First-principles data

crystal; space group; system; theory; remark; result; lab value
Cs₃Ag₂Cl₃I₂; I4/mmm; -; PBEsol; -; theoretical band-gap energy 0.93 eV; -
double perovskite MgLa₂RhO₆(010) surface; -; 5.6 Å thick; r²SCAN; -; "⟨d_NN⟩ 2.029 Å; slab thickness between the outermost nuclei 4.833 Å; shortest interatomic contact 1.922 Å"; -
TaRh₂Zn(100) surface; I4/mmm; 10.2 Å thick; HISS+SOC; -; theoretical band-gap energy 0.00 eV; -
Y₃In₃Ga₂N₈; Pm; neutral vacant nitrogen site (site 5 of 8), 32 atoms per supercell; HSE06; -; "theoretical largest gap near E_F 1.071 eV; theoretical occupied-unoccupied gap 0.000 eV"; -
Y3PBi2; P-3m1; neutral P vacancy, 24-atom cell; rMS-RPBEl; -; density of states within about 0.4 eV of the Fermi energy 0.301 states/eV per atom; -
Rb₂Zn₂OS₂; C2/m; neutral vacant zinc site, 28 atoms per supercell; HSE06; -; "theoretical largest gap near E_F 2.287 eV; total magnetic moment per cell 2 μ_B; max. atomic spin moment m_s 0.715 μ_B"; -
ordered Sc₃.₅Ga₁.₅N; Cmmm; -; r²SCAN; -; density of states within about 0.4 eV of the Fermi energy 0.438 states/eV per atom; -
Ca2HfZrSb4; P2/m; As substituting for Sb (next to 3 Ca, 1 Hf and 2 Zr), 1 in 16; optB88-vdW; doubtful: it includes the strain energy of another functional's geometry; energy of substitution -0.66 eV; -
Co₂Ga₃; P3̄m1; neutral native gallium interstitial, 30 atoms per supercell; PBEsol; -; density of states within about 0.4 eV of the Fermi energy 0.615 states/eV per atom; -
KTl; Cmce; neutral vacant potassium site (next to 4 K and 6 Tl), 24 atoms per supercell; HSE06; -; "theoretical occupied-unoccupied gap 0.000 eV; total magnetic moment per cell 1 μ_B; max. atomic spin moment m_s 0.063 μ_B"; -
KPb₂C₂O₆F; P6₃/mmc; two-dimensional structure, 2-layer; LDA; -; theoretical band-gap energy 3.04 eV; bulk KPb2C2O6F (P63/mmc): band gap = 3.9 eV (UV-vis absorption edge)
SrGaAlSe₄(100) surface; P4/nbm; 11.5 Å thick; LDA; -; valence band maximum below the vacuum level 6.19 eV; -
Ba2SrCaTe4; P2/m; -; PBEsol; -; volume 37.8 Å³ per atom; -
Hf₆In₂N(0001) surface; P3̄m1; 10.2 Å thick; PBEsol; -; surface formation energy 1.90 J/m^2; -
CoAsTe(001) surface; P2₁3; 11.8 Å thick; HISS; -; valence band maximum below the vacuum level 5.49 eV; -
MoCr; Fd3̄m; -; PET-OMat-S+D3(BJ) (machine-learned potential); -; enthalpy of formation 0.10 eV atom⁻¹; -
Ti₂Rh₃(001) surface; I4/mmm; 14.9 Å thick; PBEsol; -; work function φ 4.40 eV; -
chalcopyrite CdGeP₂; -; cadmium-site titanium, site fraction 1/8; r²SCAN; -; "total magnetic moment per cell 2 μ_B; max. atomic spin moment m_s 1.257 μ_B"; -
VNiGa; P63/mmc; (11-20) surface, 8.2 Å film; HSE03; -; work function φ 5.02 eV; -
Fe₄Pt₂Pd₃(100) surface; C2/m; 16.0 Å thick; r²SCAN; -; theoretical band-gap energy 0.00 eV; -
LiCd₂GaS₄; I4̄2m; neutral vacant cadmium site, 32 atoms per supercell, pure elements as reference; PBEsol; -; defect formation enthalpy ΔH_f 4.20 eV; -
HfTiCrSi₂; Cmmm; -; HSE06; -; theoretical band-gap energy 0.00 eV; -
Y2Ir3Ga; R-3m; neutral Y-on-Ga antisite, 48-atom cell, from the pure elements; HSE06; doubtful: it includes the strain energy of another functional's geometry; defect formation enthalpy ΔH_f 1.68 eV; -
Sr₂Ga₃; Cmcm; -; LDA; doubtful: it includes the strain energy of another functional's geometry; enthalpy of formation -0.54 eV atom⁻¹; -